formula  symmetry  case  functional  result  experimental value
FeB-type MnB  Pnma  -  DFT (PBEsol)  lattice parameter along the a axis 5.365 Å; b-axis length 2.962 Å; lattice constant c 4.073 Å; theoretical density 6.747 g cm⁻³; average nearest-neighbour interatomic distance 1.969 Å; minimum distance between any two atoms 1.798 Å  a = 5.563, b = 2.977, c = 4.147 Å (300 K, diffraction, on the paper's own axes), density 6.2 g/cm³ (288 K)
FePtNi<sub>2</sub>  Cmmm, #65  -  DFT (PBEsol)  lattice parameter along the a axis 5.119 Å; b-axis length 7.149 Å; lattice constant c 2.625 Å  -
TiO<sub>2</sub>  Pnma, #62  -  DFT (PBEsol)  lattice parameter along the a axis 5.917 Å; b-axis length 3.723 Å; lattice constant c 9.008 Å; theoretical density 2.674 g cm⁻³; average nearest-neighbour interatomic distance 1.824 Å; minimum distance between any two atoms 1.769 Å  TiO2 (rutile, P42/mnm): density 4.25 g/cm³
AlNbO<sub>4</sub>  Cmmm, #65  -  DFT (LDA)  lattice parameter along the a axis 6.340 Å; b-axis length 6.451 Å; lattice constant c 2.959 Å  -
hexagonal-diamond Ge  P6<sub>3</sub>/mmc, #194  -  DFT (PBEsol)  lattice parameter along the a axis 3.998 Å; lattice constant c 6.594 Å; theoretical density 5.286 g cm⁻³; average nearest-neighbour interatomic distance 2.453 Å; shortest distance between non-H atoms 2.453 Å  Ge (Fd-3m): density 5.4 g/cm³ (printed as specific gravity); Ge (P63/mmc): a = 3.986, c = 6.577 Å (nanostructure, synchrotron X-ray diffraction)
ordered WS<sub>1.5</sub>Se<sub>0.5</sub>  P-6m2, #187  -  PBE+D3(BJ)  lattice parameter along the a axis 3.183 Å; lattice constant c 24.60 Å  -
SrInAl<sub>2</sub>As  P3m1, #156  lead dopant on an arsenic site, 1 in 6  DFT (PBEsol)  lattice parameter along the a axis 4.392 Å; lattice constant c 7.665 Å; mean dopant-site bond length (CN = 4) 2.861 Å; relative variation of the volume per atom 1.661 %  -
rock-salt RbF  Fm-3m, #225  -  DFT (PBEsol)  lattice parameter along the a axis 5.610 Å; theoretical density 3.931 g cm⁻³; average nearest-neighbour interatomic distance 2.805 Å; Rb–neighbour distance averaged over the 6 closest atoms 2.805 Å  a = 5.652 Å (fcc, 298 K), density 3.74 g/cm³ (rock-salt)
In3Ga5N8  P3m1  -  DFT (r2SCAN)  lattice parameter along the a axis 3.318 Å; lattice constant c 21.77 Å  -
SnSi<sub>2</sub>CGe<sub>2</sub>  P3m1, #156  gallium dopant on a tin site, 1 in 4  DFT (LDA)  lattice parameter along the a axis 3.720 Å; lattice constant c 9.289 Å; mean dopant-site bond length (CN = 3) 2.160 Å; relative variation of the volume per atom -2.228 %  -
Ti<sub>7</sub>NiSi<sub>8</sub>  Cm, #8  -  DFT (PBE)  lattice parameter along the a axis 9.929 Å; b-axis length 7.232 Å; lattice constant c 6.576 Å  -
rhombohedral BaTiO3  R3m  La substituting for Ba, 14.3% La  DFT (PBEsol)  lattice parameter along the a axis 5.617 Å; lattice constant c 6.881 Å; mean dopant-site bond length (CN = 12) 2.732 Å; relative variation of the volume per atom -2.497 %  -
InAlN2  Cm  -  DFT (PBEsol)  lattice parameter along the a axis 12.18 Å; b-axis length 3.303 Å; lattice constant c 7.919 Å  -
ordered GaAs<sub>0.5</sub>Sb<sub>0.5</sub>  Pmc2<sub>1</sub>, #26  -  DFT (PBE)  lattice parameter along the a axis 4.223 Å; b-axis length 7.301 Å; lattice constant c 6.950 Å; theoretical density 5.210 g cm⁻³; average nearest-neighbour interatomic distance 2.543 Å; minimum distance between any two atoms 2.494 Å  -
ordered Ge<sub>1.5</sub>Si<sub>1.5</sub>N<sub>4</sub>  P-6, #174  carbon dopant on a nitrogen site (next to 3 Si), 1 in 16  DFT (PBEsol)  lattice parameter along the a axis 7.899 Å; lattice constant c 2.990 Å; mean dopant-site bond length (CN = 3) 1.823 Å; relative variation of the volume per atom 1.540 %  -
PbSi<sub>4</sub>Ge<sub>5</sub>  Cm, #8  -  DFT (PBEsol)  lattice parameter along the a axis 6.919 Å; b-axis length 3.995 Å; lattice constant c 16.78 Å  -
PtPdSe<sub>2</sub>S<sub>2</sub>  P2<sub>1</sub>/c, #14  -  DFT (LDA)  lattice parameter along the a axis 7.728 Å; b-axis length 5.486 Å; lattice constant c 5.617 Å; theoretical density 7.304 g cm⁻³; average nearest-neighbour interatomic distance 2.288 Å; lattice angle β of the conventional cell 91.42 deg  -
InGa2Al3N6  Cm  Zn substituting for Ga (site 2 of 2), 1 in 6  DFT (PBE)  lattice parameter along the a axis 11.91 Å; b-axis length 3.217 Å; lattice constant c 7.711 Å; mean dopant-site bond length (CN = 4) 2.038 Å; relative variation of the volume per atom 0.256 %  -
Zn<sub>3</sub>Si<sub>2</sub>GeN<sub>6</sub>  P31m, #157  -  DFT (r2SCAN)  lattice parameter along the a axis 5.346 Å; lattice constant c 5.245 Å  -
Ag<sub>2</sub>Al<sub>5</sub>  R-3m, #166  -  DFT (PBEsol)  lattice parameter along the a axis 2.872 Å; lattice constant c 47.77 Å; theoretical density 5.118 g cm⁻³; average nearest-neighbour interatomic distance 2.779 Å; minimum distance between any two atoms 2.742 Å  -
MoVS<sub>2</sub>Te<sub>2</sub>  P-6m2, #187  -  PBE+D3(BJ)  lattice parameter along the a axis 3.272 Å; lattice constant c 12.98 Å  -
Cd<sub>2</sub>HgS<sub>3</sub>  Cm, #8  chlorine dopant on a sulfur site (next to 2 Cd and 2 Hg), 1 in 15  DFT (PBE)  lattice parameter along the a axis 7.359 Å; b-axis length 12.66 Å; lattice constant c 4.239 Å; mean dopant-site bond length (CN = 4) 2.905 Å; relative variation of the volume per atom 2.363 %  -
SnGe<sub>2</sub>N<sub>4</sub>  Imma, #74  -  DFT (PBE)  lattice parameter along the a axis 6.068 Å; b-axis length 6.110 Å; lattice constant c 8.589 Å  -
Li<sub>2</sub>NbBiO<sub>6</sub>  R-3, #148  titanium dopant on a niobium site, 1 in 4  DFT (PBE)  lattice parameter along the a axis 5.255 Å; lattice constant c 14.45 Å; mean dopant-site bond length (CN = 6) 1.978 Å; relative variation of the volume per atom -0.492 %  -